Simulation summary

DFT (PBEsol) gives ZrWO4 (space group Pc) a volume of 10.9 Å³/atom.
DFT (r2SCAN) gives NbRhNi (space group I4mm) a volume of 14.1 Å³/atom.
DFT (r2SCAN) gives SrCu2O3 (space group Pmmn) a volume of 13.2 Å³/atom.
PET-OMAD-S (machine-learned potential) gives ordered Ga0.75Al0.25P0.25As0.75 (space group R3m) a volume of 22.1 Å³/atom.
EAM (force field) predicts that Pt6MgAl (space group Fm-3m) has a volume of 15.3 Å³/atom.
optB86b-vdW gives NbIrSn (space group F-43m) (+1.6% biaxial strain in the (001) plane) a volume of 20.2 Å³/atom.
DFT (PBEsol) gives L12 Pd3Sn (space group Pm-3m) a volume of 15.7 Å³/atom. Measurements on it find a volume of 15.61 Å³/atom (diffraction).
PET-OMat-S (machine-learned potential) predicts that ordered Cd0.5Zn0.5S0.5Se0.5 (space group Cm) has a volume of 24.8 Å³/atom.